First-principles data

formula, symmetry, functional, remark, computed Eg [eV], measured
Ag2MoO4, #227, r2SCAN+U, -, 2.40, "optical gap 3.38 eV (the highest of five samples, the lowest being 3.30 eV, at an unstated temperature, by diffuse reflectance, on a powder)"
NbVTe2Cl6O2F8, #6, r2SCAN+rVV10, -, 3.00, -
GdFe3O6, #62, HSE, -, 2.74, -
Be3P2, R32, r2SCAN+rVV10, -, 0.00, -
Bi2MgCo2O8, C2/m, r2SCAN+U, -, 0.39, -
Sc20Zr7N26, #160, r²SCAN, -, 0.00, -
AlSiAs, #31, r²SCAN, -, 1.17, -
Ca2WO5, #4, r2SCAN+U, -, 3.60, -
SrB2O4, #61, G0W0 with spin-orbit coupling, -, 8.25, -
KTlRe2O8, P1, HSE, -, 4.60, -
Be3SiO5, #2, HSE, -, 7.53, -
Ge7SiO16, #71, HSE, -, 4.16, -
SrGa2Te4, Fddd, r2SCANh, -, 1.69, "SrGa2Te4 (I4/mcm): band gap 0.93 eV (powder, 295 K, diffuse reflectance)"
Ge8Te7Se, #160, r2SCAN+D4, -, 0.47, -
VRu3C, #221, r²SCAN, -, 0.00, -
Li2CaSe2, #164, DD-RSH-CAM with spin-orbit coupling, -, 4.58, -
Ba4Ca2NdAgHf8O24, Pm, HSE, 4f levels left out, 5.47, -
LiCaN, #14, HSE, -, 2.61, -
RbTiO(NO3)3, #14, HSE, -, 4.39, -
VO(SO4), #14, r²SCAN, -, 1.45, -
ThNF, #166, r²SCAN, -, 2.58, band gap 3.0 eV (approximate experimental value)
ZrTeSe2, P21/m, r2SCAN+rVV10, -, 0.00, -
Cu2SiO3, #36, HSE, -, 2.92, -
WFe7Al18Si4, #146, r²SCAN, -, 0.00, -